Simulation summary

crystal & symmetry & system & functional & remark & result & experiment \\
\hline
hexagonal MnSb$_2$Ti$_6$ & No. 189 & - & PET-OMat-S (machine-learned potential) & - & K$_0$ 116 GPa & - \\
Cu2Sb-type AlGeMn & - & -0.75% biaxial strain in the (001) plane & HSE06 & - & calculated band gap E$_g$ 0.00 eV & unstrained AlGeMn (P4/nmm): band gap 0 eV (metallic, no gap) \\
rhombohedral Mg$_5$SSe$_5$Zn & No. 146 & - & PET-OMAD-S (machine-learned potential) & - & atomic volume 24.9 Å3/atom & - \\
cubic C$_6$CoCs$_2$LiN$_6$ & No. 225 & - & HSE06 & - & atomic volume 18.3 Å3/atom & - \\
orthorhombic Hf$_3$Si$_4$Ta$_4$Ti & No. 38 & +2% biaxial strain in the (001) plane & MACE-MPA-0 (machine-learned potential) & - & atomic volume 17.4 Å3/atom & - \\
rhombohedral HgMg$_3$Te$_5$Zn & No. 160 & - & vdW-DF-C09 & - & reciprocal of the direction-averaged inverse hole effective mass 0.240 mₑ & - \\
Kr & Fm-3m & at 3 GPa & BEEF-vdW & - & atomic volume 38.0 Å3/atom & - \\
tetragonal Fe$_2$MnNi$_5$Pt$_2$ & No. 99 & - & PBEsol & - & density of states within about 0.2 eV of the Fermi energy 1.292 states/eV per atom; spin polarization near the Fermi level -36.76 %; maximum spin magnetic moment on a single atom 3.210 Bohr magnetons & - \\
hexagonal Al$_3$Co$_2$W$_3$ & No. 189 & +1.2% biaxial strain in the (11-20) plane & r2SCAN+SOC & - & density of states within about 0.2 eV of the Fermi energy 0.586 states/eV per atom; total energy per atom referenced to zero strain 3.784 meV/atom; average in-plane normal stress (+ tensile, − compressive) 3.635 GPa & - \\
hexagonal GaLaPd & No. 187 & - & PBEsol & - & atomic volume 22.1 Å3/atom & - \\
rhombohedral Al$_3$In$_4$Sb$_7$ & No. 160 & R3m order with 43% unlike pairs & LDA & doubtful: it includes the strain energy of another functional's geometry & E − E(R3m order, 29% unlike pairs) -1.018 meV/atom & - \\
LiTi3O6 & Cm & - & r²SCAN & - & a 14.11 Å; lattice parameter b 2.947 Å; unit-cell edge length c 4.951 Å; D$_{calc}$ 3.979 g/cc; average nearest-neighbour interatomic distance 1.921 Å; ∠(a, c) of the conventional cell 92.27 deg & - \\
triclinic BiGe$_2$SbTe$_5$ & No. 1 & - & r²SCAN & - & atomic volume 32.9 Å3/atom & - \\
monoclinic Ni$_4$Pt$_3$Sn & No. 12 & - & r2SCAN+rVV10 & doubtful: it includes the strain energy of another functional's geometry & E$_f$ -0.15 eV/atom & - \\
monoclinic C$_3$H$_3$BrN$_2$S$_3$ & No. 11 & - & HSEsol & - & calculated band gap E$_g$ 2.23 eV & - \\
tetragonal BiMnO$_4$ & No. 141 & spins 90° spiral & LDA+U & - & magnetic moment per atom 0.00 μB/atom & - \\
trigonal Mg$_3$SeTe$_3$Zn & No. 156 & - & PBEsol & - & conduction-band effective mass 0.14 mₑ & - \\
CdHgSeTe & Pmm2 & - & WC & doubtful: it includes the strain energy of another functional's geometry & E$_f$ -0.31 eV/atom & - \\
Ta3PdPt2 & P4/mmm & - & HSE06 & - & lowest zone-center optical phonon frequency (negative if imaginary) 68.33 1/cm & - \\
orthorhombic IrSiU & No. 62 & - & HSE06 & - & density of states within about 0.4 eV of the Fermi energy 0.546 states/eV per atom; spin polarization near the Fermi level -4.34 %; maximum spin magnetic moment on a single atom 1.831 Bohr magnetons & - \\
MgSc4Ir2 & R-3m & - & MACE-MPA-0 (machine-learned potential) & - & atomic volume 19.8 Å3/atom & - \\
Mg2GdPd & I4/mmm & - & LDA+U & doubtful: it relaxed to a cell whose proportions differ from the given one's by over 8% & magnetic moment per atom 0.00 μB/atom & - \\
trigonal GaO$_3$Si & No. 162 & +1.5% shear strain between [1-100] and [0001] & GW (G₀W₀@HSE06) & - & calculated band gap E$_g$ 6.85 eV & - \\
Rh3Ni4 & C2/m & - & PET-OMat-S (machine-learned potential) & - & K$_0$ 198 GPa & - \\